Within DFT-LDA, In4AlN4Sb (R3m) (+2% biaxial strain in the (0001) plane, other dimensions held) is found to have an electronic density of states near the Fermi level (within about 0.2 eV) of 0.164 states/eV per atom.
Within vdW-DF, silver gallium oxide (Pna2_1) (sheared by +3.6% between the [001] and [010] axes) is found to have a calculated energy gap of 0.43 eV. When unstrained AgGaO2 (Pna21) is measured, the band gap is 2.19 eV (powder).
Within DFT (PBEsol), Ge3 Mo1 Si1 V1 (Cm) is found to have an electronic density of states near the Fermi level (within about 0.4 eV) of 0.353 states/eV per atom.
As4 Li2 Mg2 Sr3 (P-3m1) was studied in WC (remark: doubtful: it includes the strain energy of another functional's geometry), where its E_form equals -1.09 eV atom⁻¹.
Within HSE06 hybrid DFT, Ge3 Pd4 Sr2 Zn1 (P-4m2) is found to have a min. optical phonon freq. at Γ (imag. as negative) of 51.06 cm⁻¹.
Co2IrAl4 (R-3m) was studied in DFT-LDA, where its volume per atom equals 13.0 Å³/atom.
Hg1 S2 Te3 Zn4 (R3m) ((0001)-plane biaxial strain: -0.5%) was studied in DFT (PBEsol), where its energy relative to the unstrained structure equals 0.460 meV/atom and its mean in-plane stress (negative in compression) equals -0.485 GPa.
Fe8 Ni3 Pd3 Pt2 (Amm2) was studied in SevenNet-0 (machine-learned potential) (remark: without LO-TO splitting), where its highest optical phonon frequency at Γ equals 310 cm⁻¹.
NaCl-type gallium phosphide was studied in LDA+SOC, where its electronic density of states near the Fermi level (within about 0.2 eV) equals 0.529 states/eV per atom and its average Fermi velocity equals 8.316 10⁵ m/s.
Within PET-OMat-S (machine-learned potential), Ag2 Ga1 In2 Sn3 (C222) (remark: doubtful: it relaxed to a cell whose proportions differ from the given one's by over 8%) is found to have a volume per atom of 24.1 Å³/atom.
Within r²SCAN+SOC, C18H4I4N4S4 (P-1) (at 2 GPa) (remark: doubtful) is found to have an electron effective mass m* of 1.31 m_e.
Within PET-OMAD-S (machine-learned potential), In4Al3P6Sb (R3m) is found to have a Voigt–Reuss–Hill shear modulus of 30.48 GPa, a VRH Young's modulus of 79.39 GPa, a C11 of 113.2 GPa, a C12 of 46.61 GPa, a C13 of 39.30 GPa and a C33 of 125.1 GPa.